First-principles data

We ran DFT-PBE on NbVN2(11-20) (space group P3m1, trigonal) (t_film = 4.7 Å) and found that its work function is 3.57 eV.

When Al2Ga2InAs5 (space group R3m, rhombohedral) is calculated with DFT-PBEsol, the shear modulus (Hill average) is 37.04 GPa, the Young's modulus (Hill average) is 94.04 GPa, the elastic constant C11 is 123.3 GPa and the elastic constant C12 is 42.81 GPa.

We ran DFT (LDA) on Al2Ni(001) (space group Immm, orthorhombic) (t_film = 16.0 Å) and found that its surface energy is 1.79 J/m².

We ran PBE+D3(BJ) on 1T-hafnium(IV) sulfide (space group P-3m1, trigonal) and found that its electron effective mass is 0.55 electron masses.

We ran DFT-PBE on WMo2Hf3N6 (space group P3, trigonal) and found that its density is 11.83 g/cm³, its mean distance to the nearest neighbour is 2.101 Å, its lattice constant a is 5.256 Å, its lattice constant c is 5.839 Å, its mean distance from W to its 3 nearest neighbours is 2.138 Å and its mean distance from Mo to its 3 nearest neighbours is 2.085 Å.

We ran DFT-PBE on an Ir-for-Co substitution (next to 2 Co, 5 Cu and 5 Ni) in Cu2NiCo (space group Cm, monoclinic) (1 of 6 replaced) and found that its density of states within about 0.4 eV of the Fermi level is 1.002 states/eV per atom, its spin polarisation near the Fermi level is -54.84 % and its largest spin moment on one atom is 1.755 μB.

We ran PBE+D3(BJ) on Sb substituting for Te in PtTe (space group R-3m) (7.14% Sb) and found that its lattice constant a is 3.965 Å, its lattice constant c is 19.63 Å, its mean distance from the doped site to its 3 nearest neighbours is 2.611 Å and its change in volume per atom is -0.152 %.

We ran DFT-PBEsol on Na5Cl3Br2(100) (space group C2/m, monoclinic) (t_film = 18.2 Å) and found that its surface energy is 0.22 J/m².

We ran DFT-PBEsol on a neutral Ga monovacancy in Al4GaSb5 (space group R3m, rhombohedral) (40-atom supercell) and found that its mean outward shift of the defect site's first shell of neighbours is -0.297 Å and its largest shift of a host atom is 0.431 Å.

We ran r2SCAN+rVV10 on a two-dimensional (2D) nanosheet of alpha-tin(II) oxide (space group P4/nmm, tetragonal) (2-layer-thick film) and found that its cleavage energy is 0.52 J/m².

When AuTa5S (space group F-43m, cubic) is calculated with LAK, the density of states within about 0.4 eV of the Fermi level is 0.480 states/eV per atom.

When a S-for-C substitution (site 2 of 2) in Hf4C3N (space group R-3m, rhombohedral) (1 of 12 replaced) is calculated with DFT-PBE, the density of states within about 0.4 eV of the Fermi level is 0.210 states/eV per atom.

We ran DFT-PBEsol on zinc-blende boron monophosphide and found that its calculated band gap is 1.12 eV. Experiment gives BP (F-43m) a band gap of 2.0 eV (adamantine, 300 K).

We ran LDA+SOC on a sheet of PtSTe (remark: doubtful) and found that its electron affinity is 4.21 eV.

We ran DFT-PBEsol on Ga2CuInO4 (space group P-6m2, hexagonal) and found that its lattice constant a is 2.982 Å and its lattice constant c is 12.23 Å.

When the (110) facet of ZnTe (zinc telluride) (t_film = 15.3 Å) is calculated with HSE06@PBE, the calculated band gap is 2.27 eV. In experiments on bulk ZnTe (F-43m), the band gap is 2.39 eV (2 K).

When AlCd2Pd (space group Pm, monoclinic) is calculated with DFT-PBEsol, the density of states within about 0.4 eV of the Fermi level is 0.328 states/eV per atom.

When tetragonal magnesium difluoride(110) (t_film = 9.8 Å) is calculated with DFT-PBE (remark: doubtful: it includes the strain energy of another functional's geometry), the surface energy is 0.59 J/m².

When a two-dimensional (2D) nanosheet of Ga6TeSe2S3 is calculated with DFT-PBEsol (remark: doubtful: the cell and its end members may not have kept one structure), the energy of mixing from Ga2TeS and Ga2SeS as such sheets is -2.749 meV/atom.

When Sn2ZrSiO8 (space group Cm, monoclinic) is calculated with SevenNet-l3i5 (machine-learned potential), the highest zone-centre vibration of the computed cell is 1009 cm⁻¹.

When a neutral Pt-on-Y antisite in half-Heusler yttrium platinum bismuth (24-atom supercell) is calculated with DFT-r2SCAN, the calculated gap between filled and empty levels is 0.000 eV.

When the (10-10) surface of wurtzite GaAs (space group P63mc) (6.9 Å film) is calculated with HSE06@PBE, the electron affinity is 3.61 eV. Measurements on GaAs (F-43m) find an electron affinity of 4.07 eV (300 K).

We ran HSE06@PBE on diamond (carbon) and found that its calculated band gap is 5.23 eV. When it is measured, the band gap is 5.4 eV (diamond, 0 K).

When TiCo(110) (space group Pm-3m, cubic) (t_film = 4.2 Å) is calculated with DFT-PBE (remark: doubtful), the work function is 3.90 eV.